DFT results

Q: What does RPBE give for ordered Al0.5Ga0.5As (#156) (with the lattice vectors of AlGaP2) (remark: without LO-TO splitting)?
A: The top zone-centre optical mode is 391 cm⁻¹.

Task: estimate the PET-MAD-S 1.6+D3(BJ) (machine-learned potential) result for alane (#167) (4.5 GPa) (remark: without LO-TO splitting).
Answer: top zone-centre optical mode 2111 cm⁻¹

Task: estimate the DFT-PBE result for NiAs-type manganese selenide (#194) ((0001) biaxial strain, ε = +2%) (remark: without LO-TO splitting).
Answer: top zone-centre optical mode 188 cm⁻¹

Task: estimate the CHGNet 0.3.0 (machine-learned potential) result for a freestanding sheet of molybdenum diselenide (remark: without LO-TO splitting).
Answer: top zone-centre optical mode 284 cm⁻¹

Q: What does PET-OMat-S (machine-learned potential) give for AgNi3InBi (#187) (remark: without LO-TO splitting)?
A: The top zone-centre optical mode is 213 cm⁻¹.

Q: What does PET-MAD-S 1.6 (machine-learned potential) give for ordered Ta0.5Nb0.5N (#187) (remark: without LO-TO splitting)?
A: The top zone-centre optical mode is 819 cm⁻¹.

Q: What does DFT-PBEsol give for In4P2AsSb (P-4m2) (at 6 GPa) (remark: without LO-TO splitting)?
A: The top zone-centre optical mode is 333 cm⁻¹.

Q: What does PBE+D3(BJ)-ATM give for ZrTiS2Se2 (P3m1) (remark: without LO-TO splitting)?
A: The top zone-centre optical mode is 340 cm⁻¹.

Task: estimate the DFT-PBEsol result for Au2In (#194) (remark: without LO-TO splitting).
Answer: top zone-centre optical mode 154 cm⁻¹

Q: What does PET-OMat-S (machine-learned potential) give for Rb4Au6S5 (#157) (remark: without LO-TO splitting)?
A: The top zone-centre optical mode is 342 cm⁻¹.

Q: What does SevenNet-l3i5 (machine-learned potential) give for Nb5TiN6 (#164) (remark: without LO-TO splitting)?
A: The top zone-centre optical mode is 584 cm⁻¹.

Q: What does PET-OMat-S (machine-learned potential) give for Ge2SiC3 (#8) (remark: without LO-TO splitting)?
A: The top zone-centre optical mode is 1487 cm⁻¹.

Q: What does PBE+D3(BJ) give for romarchite (tin monoxide) ((100) biaxial strain, ε = +1.6%) (remark: without LO-TO splitting)?
A: The top zone-centre optical mode is 450 cm⁻¹.

Task: estimate the PET-OMat-S (machine-learned potential) result for TaW4 (#12) (remark: without LO-TO splitting).
Answer: top zone-centre optical mode 201 cm⁻¹

Task: estimate the MACE-MPA-0 (machine-learned potential) result for Pd2Ni2SiGe3 (Pm) (remark: without LO-TO splitting).
Answer: top zone-centre optical mode 327 cm⁻¹

Task: estimate the PBE+D3 result for zinc-blende GaP (F-43m) (remark: without LO-TO splitting).
Answer: top zone-centre optical mode 351 cm⁻¹
As measured, GaP (F-43m) has a highest zone-centre phonon of 367 cm⁻¹ (zinc blende, Raman spectroscopy).

Q: What does SevenNet-l3i5 (machine-learned potential) give for CuZn2O3 (#5) (remark: without LO-TO splitting)?
A: The top zone-centre optical mode is 495 cm⁻¹.

Q: What does PET-MAD-S 1.6 (machine-learned potential) give for BeSiN2 (P-6m2) (remark: without LO-TO splitting)?
A: The top zone-centre optical mode is 1064 cm⁻¹.

Task: estimate the DFT-PBE result for PbSi2 (#119) (remark: without LO-TO splitting).
Answer: top zone-centre optical mode 397 cm⁻¹

Q: What does DFT-PBE give for Si2CGe (P-4m2) (+2% biaxial strain in the (001) plane) (remark: without LO-TO splitting)?
A: The top zone-centre optical mode is 587 cm⁻¹.

Task: estimate the PET-OMat-S (machine-learned potential) result for RbMo2O6 (#227) (remark: without LO-TO splitting).
Answer: top zone-centre optical mode 505 cm⁻¹

Q: What does PET-OMat-S (machine-learned potential) give for L12 Ni3Fe (#221) (remark: without LO-TO splitting)?
A: The top zone-centre optical mode is 278 cm⁻¹.

Q: What does SevenNet-0 (machine-learned potential) give for Zn3S2Se (#156) (3 GPa) (remark: without LO-TO splitting)?
A: The top zone-centre optical mode is 302 cm⁻¹.

Task: estimate the DFT-PBE result for Si2CSn (#25) (remark: without LO-TO splitting).
Answer: top zone-centre optical mode 717 cm⁻¹

Task: estimate the PET-MAD-S 1.6 (machine-learned potential) result for Ga3Y2Sb5 (#44) (remark: doubtful: it relaxed to a cell whose proportions differ from the given one's by over 8%; without LO-TO splitting).
Answer: top zone-centre optical mode 236 cm⁻¹

Task: estimate the PET-OMAD-S (machine-learned potential) result for AgBr (Fm-3m) (on the lattice of AgCl) (remark: without LO-TO splitting).
Answer: top zone-centre optical mode 133 cm⁻¹
Experiment gives unstrained AgBr (NaCl type, Fm-3m) a zone-centre TO phonon of 79 cm⁻¹.

Q: What does MACE-MPA-0 (machine-learned potential) give for alpha-ditungsten carbide (#164) ((0001) biaxial strain, ε = -1.6%) (remark: without LO-TO splitting)?
A: The top zone-centre optical mode is 492 cm⁻¹.

Task: estimate the MACE-MPA-0 (machine-learned potential) result for Sr2PbTiO6 (#123) (remark: without LO-TO splitting).
Answer: top zone-centre optical mode 721 cm⁻¹

Task: estimate the DFT (LDA) result for ordered ZnS0.5Se0.5 (#156) ((0001) biaxial strain, ε = +0.75%) (remark: without LO-TO splitting).
Answer: top zone-centre optical mode 311 cm⁻¹

Q: What does PET-OMat-S (machine-learned potential) give for Pt6PbSi2 (#174) (remark: without LO-TO splitting)?
A: The top zone-centre optical mode is 356 cm⁻¹.

Task: estimate the PET-OMat-S (machine-learned potential) result for TlIn2P3 (#119) (remark: without LO-TO splitting).
Answer: top zone-centre optical mode 302 cm⁻¹

Q: What does rigid-ion Morse (force field) give for hexagonal BTO (-2% axial strain in the [1-100] direction) (remark: without LO-TO splitting)?
A: The top zone-centre optical mode is 831 cm⁻¹.
Experimentally, unstrained BaTiO3 (P4mm) has a highest zone-centre phonon of 515 cm⁻¹ (single crystal, Raman).